Simulation summary

Within PET-OMAD-S (machine-learned potential), ordered Cs0.25K0.75H (Pm-3m) is found to have a bulk modulus of 8 GPa.

Within DFT (PBEsol), anatase hafnium oxide (remark: doubtful) is found to have a bulk modulus of 197 GPa. Experiment gives HfO2 (PbCl2 type, Pnma) a bulk modulus of 340 GPa.

wurtzite boron phosphide (-1.2% biaxial strain parallel to (11-20)) was studied in DFT (PBEsol), where its bulk modulus equals 184 GPa. When unstrained BP (zinc blende, F-43m) is measured, the bulk modulus is 173 GPa (elastic measurements).

Within PET-OMAD-S (machine-learned potential), cubic cadmium fluoride (external pressure of 10 GPa) is found to have a bulk modulus of 157 GPa. When CdF2 (Fm-3m) at ambient pressure is measured, the bulk modulus is 106 GPa.

Within DFT (PBEsol), AlRu2W (Fm-3m) is found to have a bulk modulus of 278 GPa.

cubic Laves phase Ir2La was studied in PET-OMAD-S (machine-learned potential), where its bulk modulus equals 174 GPa.

δ′-Al3Li (Pm-3m) was studied in DFT (PBEsol), where its bulk modulus equals 68 GPa.

Within DFT (PBEsol), ordered Si0.5Ge0.5 (P-3m1) is found to have a bulk modulus of 81 GPa.